DFT results

formula, symmetry, case, method, result, lab value
NaScHf2O6, Pmm2, at 4.5 GPa, PBEsol, change in volume -3.007 %, -
B1 lithium chloride, -, -, LDA, mean electronic relative permittivity 3.187; long-wavelength refractive index (mean over directions) 1.785; birefringence (extraordinary less ordinary index) 0.000, "electronic permittivity 2.78, refractive index 1.66 (rocksalt, single crystal)"
hexagonal silica (SiO2), P6222, at 4 GPa, vdW-DF, volume 14 Å³ per atom, SiO2 (P6222) at ambient pressure: volume 13.23 Å³/atom (diffraction)
monoclinic La2ScAlO6, C2/m, -, LDA, hole mass (harmonic mean over directions) 1.403 m_e, -